compound & symmetry & case & observed & functional & remark & result \\
\hline
tetragonal Na2H4InO4I & P4/nmm, no. 129 & - & - & DFT-HSE06 & - & mean electron mass 0.39 electron masses \\
Mn2AgAl3 & P4/mmm & -4.5% uniaxial strain along [001], other dimensions held & - & DFT-PBEsol & doubtful & energy relative to the unstrained cell 11.62 meV/atom \\
triclinic C2H6N10O2 & P-1, no. 2 & +2% biaxial strain in (001), no Poisson relaxation & - & B1WC & - & calculated band gap 4.7 eV \\
monoclinic Ca2Sc3O6 & C2/m, no. 12 & - & - & DFT-PBEsol & - & elastic Debye temperature 680.7 K \\
tetragonal Sr2FeIr4Ge3 & P-4m2, no. 115 & uniaxial strain ε = +1.5% along [110] & - & vdW-DF-C09 & - & density of states within about 0.2 eV of the Fermi level 0.566 states/eV per atom; spin polarisation near the Fermi level -33.58 %; largest spin moment on one atom 2.802 μB \\
monoclinic C5H8N4O4 & Cc, no. 9 & under 4 GPa pressure & C5H8N4O4 (Cc): a = 16.047, b = 5.028, c = 10.388 Å (single crystal, 100 K, single-crystal X-ray diffraction, on the paper's own axes) & r2SCAN+D3(BJ) & doubtful: two programs disagree under rVV10 & lattice constant a 15.73 Å \\
orthorhombic Cd4SSeTe2 & Amm2, no. 38 & - & - & HSE06@PBE & - & calculated band gap 1.2 eV \\
rhombohedral NaBrF2 & R-3m, no. 166 & - & - & DFT-r2SCAN & - & hole mass (harmonic mean over directions) 1.282 m_e \\
orthorhombic HfMoCo2Si4 & Pmmm, no. 47 & - & - & DFT-r2SCAN & - & volume 13 Å³ per atom \\
tetragonal Ta5Se4 & I4/m, no. 87 & - & - & PET-OMAD-S (machine-learned potential) & - & elastic constant C44 84.07 GPa; Poisson's ratio (Hill average) 0.281; longitudinal speed of sound in a polycrystal 4.377 km/s; transverse speed of sound in a polycrystal 2.414 km/s; elastic Debye temperature 305.5 K \\
monoclinic NbPtS2Se2 & Pm, no. 6 & under 3 GPa pressure & - & r2SCAN+D3(BJ) & doubtful & longest distance from Pt to its first shell of neighbours 2.587 Å \\
orthorhombic C4H6I2N2Zn & Cmcm, no. 63 & under 2 GPa pressure & C4H6I2N2Zn (Cmcm): a = 8.705, b = 11.391, c = 10.512 Å (220 K, diffraction, on the paper's own axes) & r2SCAN+D3(BJ) & - & lattice constant a 8.257 Å; lattice constant b 10.44 Å; lattice constant c 10.18 Å; density 3.037 g/cm³; mean distance to the nearest neighbour 1.353 Å; shortest distance from H to its first shell of neighbours 1.084 Å \\
hexagonal Ba3As2Sb & P-62m, no. 189 & under biaxial strain of -2.4% in the (10-10) plane & - & PET-OMat-S (machine-learned potential) & - & energy relative to the unstrained cell 5.926 meV/atom; mean in-plane stress, positive in tension -1.081 GPa \\
tetragonal Ru4IrNiAl6 & P4mm, no. 99 & - & - & DFT-HSE06 & - & density of states within about 0.4 eV of the Fermi level 0.380 states/eV per atom \\
monoclinic MgCd2Sc6Ga3 & C2/m, no. 12 & - & - & DFT-r2SCAN & - & volume 20 Å³ per atom \\
monoclinic CuAgSbO3 & Pc, no. 7 & lattice parameters set to CuAgBiO3 values & - & HSE12s+SOC & - & mean electron mass 1.33 electron masses \\
Mg2Hg2SSe3 & R3m & - & - & DFT-r2SCAN & - & volume 27 Å³ per atom \\
scheelite-type LuVO4 & I41/a & +0.75% shear strain between [001] and [100] & unstrained LuVO4 (I41/amd): band gap = 3.8 eV (single crystal) & DFT-HSE06 & - & calculated band gap 4.1 eV \\
orthorhombic HfZrCdC & Amm2, no. 38 & - & - & DFT-r2SCAN & - & volume 17 Å³ per atom \\
monoclinic Cs4ZnCdSb2H2 & Pm, no. 6 & uniaxial strain ε = -1% along [001] & - & DFT-PBEsol & - & volume 36 Å³ per atom \\
monoclinic C4H10F4GeS2 & P21/c, no. 14 & under 6 GPa pressure & - & rVV10 & doubtful & hole mass (harmonic mean over directions) 6.627 m_e \\
Au2Al3Zn & Pn-3m & - & - & HSE12s & doubtful & density of states within about 0.4 eV of the Fermi level 0.319 states/eV per atom \\
trigonal NbSi2O6 & P-31m, no. 162 & lattice parameters set to NbGe2O6 values & - & DFT-r2SCAN & - & mean distance to the nearest neighbour 1.877 Å; mean distance from the Si site to its 6 nearest neighbours 1.843 Å \\
monoclinic Co3Pt3Cu & Cm, no. 8 & under +4.5% shear between [001] and [010] & - & DFT-PBEsol & - & mean distance to the nearest neighbour 2.525 Å; shortest distance from Cu to its first shell of neighbours 2.520 Å; longest distance from Cu to its first shell of neighbours 2.729 Å \\